Calculated properties

| Compound | Space group | observed | Theory | Remark | V/N [A^3/atom] |
|---|---|---|---|---|---|
| CsCl-type AuEr | - | volume = 21.94 Å³/atom (diffraction) | vdW-DF-cx | - | 22 |
| carbon | Fd-3m | volume = 5.67 Å³/atom (293 K, diffraction) | HSE06+D3 | - | 6 |
| double perovskite NbInCa<sub>2</sub>O<sub>6</sub> | - | volume = 12.52 Å³/atom (diffraction) | PBE0 | - | 12 |
| farringtonite (magnesium phosphate) | - | volume = 10.99 Å³/atom (diffraction) | r2SCAN+D4 | - | 12 |
| LaIr3 | R-3m | - | vdW-DF3-opt2 | - | 18 |
| D8₈ Mn<sub>5</sub>Si<sub>3</sub> | - | volume = 12.38 Å³/atom (diffraction) | r2SCAN+rVV10 | - | 13 |
| empressite (AgTe) | - | volume = 25.74 Å³/atom (diffraction) | r2SCAN0 | - | 27 |
| orthorhombic silver chromate | - | volume = 13.99 Å³/atom (diffraction) | r2SCAN+D4 | - | 13 |
| barite (barium sulfate) | - | volume = 14.45 Å³/atom (diffraction) | optB88-vdW | - | 15 |
| MnCu<sub>6</sub>La<sub>4</sub>S<sub>10</sub> | P-1 | volume = 19.36 Å³/atom (diffraction) | r2SCAN0 | - | 19 |
| C15 V<sub>2</sub>Zr | Fd-3m | volume = 17.01 Å³/atom (diffraction) | PBE0 | - | 18 |
| chalcopyrite ZnGeP2 | I-42d | volume = 20.05 Å³/atom (diffraction) | revPBE | - | 21 |
| ammonium chloride | P-43m | - | revPBE+D3 | - | 9 |
| InPS<sub>4</sub> | I-4 | volume = 23.87 Å³/atom (diffraction) | revPBE | - | 28 |
| Ba<sub>5</sub>B<sub>3</sub>O<sub>9</sub>F | Pnma | volume = 16.12 Å³/atom (293 K, diffraction) | vdW-DF3-opt2 | - | 16 |
| orthorhombic yttrium barium copper oxide | - | volume = 13.24 Å³/atom (diffraction) | PBEsol, at 300 K with vibrations, on the crystal relaxed again in that | - | 13 |
| Rb5Li6B11O22 | C2 | volume = 12.34 Å³/atom (153 K, diffraction) | r2SCAN+rVV10 | - | 12 |
| tetragonal thallium monoselenide | - | volume = 28.02 Å³/atom (diffraction) | MACE-MPA-0 (a learned potential that was trained on PBE), at its own relaxed structure and not DFT's | - | 31 |
| SiS2-type beryllium chloride | - | volume = 22.58 Å³/atom (diffraction) | PBE+D3 | - | 22 |
| Ni<sub>2</sub>Sc | Fd-3m | volume = 13.72 Å³/atom (diffraction) | LAK | - | 14 |
| CdI2-type magnesium iodide | - | volume = 34.18 Å³/atom (150 K, diffraction) | RPBE | it relaxed far from the starting structure | 46 |
| monoclinic molybdenum dioxide | P2<sub>1</sub>/c | volume = 10.83 Å³/atom (diffraction) | optB88-vdW | - | 11 |
| LaCuOTe | P4/nmm | - | optB86b-vdW | - | 20 |
| iron phosphorus trisulfide | C2/m | volume = 19.57 Å³/atom (diffraction) | revPBE+D3 | D3 may have made this false | 18 |